Calculated properties

PdBi₂ [Pa3̄], compare: structure | PBEsol against the same structure | PBEsol energy above the lower-energy polymorph reported for this attempt 60 meV/atom
YScNiSi₂ [C2/m] | r2SCAN | magnetization M 0.12 μ_B/atom
LiHoS₂ [R3̄m] | r2SCAN | V/N 20.1 Å3/atom
SnBr2 [Pnma] | r2SCAN | ion-clamped dielectric constant (r²SCAN) 5.42
MgCu2-type YNi₂, NM calculation | PBE | shear modulus 47 GPa | elastic modulus (E) 125 GPa
TlInP₂Se₆ [P1̄] | HSE06 | calculated Eg 2.28 eV
Cs₂FeO(PO₄) [Cc] | r2SCAN+U | theoretical density 4.13 g cm⁻³ | energy relative to competing phases 0 meV/atom
BiAuOS [Cmme] | r2SCAN+rVV10 | V/N 18.1 Å3/atom
wurtz-stannite Li₂CdSnS₄ | r2SCAN+rVV10 | formation energy per atom -1.01 eV/atom
rock-salt CaSe | r2SCAN | magnetization M 0.00 μ_B/atom
Fe2CoAs [P4/mmm] | r2SCAN | theoretical density 8.15 g cm⁻³ | energy relative to competing phases 172 meV/atom | E_coh 4.24 eV/atom | density of states at the Fermi level 0.78 per eV per atom
Ca₄Y₂Mg₃Al₉ [R3̄m] | r2SCAN | V/N 22.1 Å3/atom
CaMnO4 [I41/amd] | r2SCAN | theoretical density 3.26 g cm⁻³ | energy relative to competing phases 41 meV/atom | E_coh 4.93 eV/atom | density of states at the Fermi level 0.45 per eV per atom
layered perovskite NaLaTiO₄, ion: Na, by: vacancy | the learned potential PET-MAD (on structures that it relaxed and DFT didn't) | Em for Na vacancy migration (ML potential) 0.33 eV
MnVO₄ [C2/m] | r2SCAN+U | maximum on-site magnetic moment 3.29 μB | saturation magnetization 0.00 T | FM stabilisation energy against the most favourable competing order -3 meV per magnetic atom
Ca₃CoRhO₆ [C2/c] | a test of r2SCAN+U's magnetic order (no splitting calculated) | average altermagnetic spin splitting (HSE06) 0.000 eV
CuNi₂O₃ [I4/mmm] | r2SCAN | magnetization M 0.00 μ_B/atom
TiRhAs [F4̄3m] | r2SCAN | V/N 16.7 Å3/atom [experiment: TiRhAs (Pnma): volume = 14.88 Å³/atom (diffraction)]
Cu₂MgSiS₄ [Pmn2₁] | r2SCAN+rVV10 | theoretical density 3.46 g cm⁻³ | energy relative to competing phases 9 meV/atom | E_coh 4.25 eV/atom [experiment: density = 3.392 g/cm³ (orthorhombic, from X-ray cell)]
Hg₃(AsO₄)I [P2₁] | HSE06+D3 | calculated Eg (direct) 2.38 eV | theoretical density 9.25 g cm⁻³ | energy relative to competing phases 24 meV/atom
TlRe₃Te₄Cl₂ [P1̄] | HSE06 | calculated Eg (direct) 1.70 eV
CsCd₃AuTe₄ [C222] | HSE06 | calculated Eg 2.29 eV
NaGdSiS₄ [P2₁2₁2₁] | r2SCAN | V/N 24.4 Å3/atom
(PH₄)(HF₂) [Cmme] | r2SCAN+D4 | V/N 9.8 Å3/atom
CrVF₄ [C2/m] | r2SCAN | theoretical density 3.92 g cm⁻³ | E_coh 4.81 eV/atom
LuSbO₄ [Cmmm] | PBE | calculated Eg 1.21 eV
SrGdPt₈B₂ [P6/mmm] | r2SCAN | maximum on-site magnetic moment 7.04 μB | saturation magnetization 0.42 T | absolute spin polarisation at the Fermi level 4 % | FM stabilisation energy against the most favourable competing order 0.0 meV per magnetic atom
CoAs [P63/mmc] | r2SCAN | theoretical density 8.27 g cm⁻³ | energy relative to competing phases 45 meV/atom | E_coh 3.96 eV/atom | density of states at the Fermi level 0.57 per eV per atom [experiment: CoAs (Pnma): density = 8.22 g/cm³ (300 K)]
LiTa₂Os₅B₂ [P4/mbm] | PBE | theoretical density 17.34 g cm⁻³ | energy relative to competing phases 90 meV/atom | E_coh 7.48 eV/atom | density of states at the Fermi level 0.55 per eV per atom
FeNiP [P2₁/m] | r2SCAN | formation energy per atom -0.42 eV/atom
TiSiAs [I4/mmm] | r2SCAN+rVV10 | theoretical density 5.31 g cm⁻³ | energy relative to competing phases 107 meV/atom | E_coh 4.88 eV/atom | density of states at the Fermi level 0.28 per eV per atom
marcasite-type MnSb2 [Pnnm] | r2SCAN+rVV10 | formation energy per atom -0.13 eV/atom